| formula | symmetry | method | magnetic moment [μB/atom] | experiment |
|---|---|---|---|---|
| marcasite cobalt disulphide | - | r2SCAN meta-GGA | 0.33 | CoS2 (pyrite, Pa-3): saturation moment per atom = 0.3033 μB (single crystal, magnetometry) |
| YTiRuO6 | P-31c | r2SCAN meta-GGA | 0.00 | - |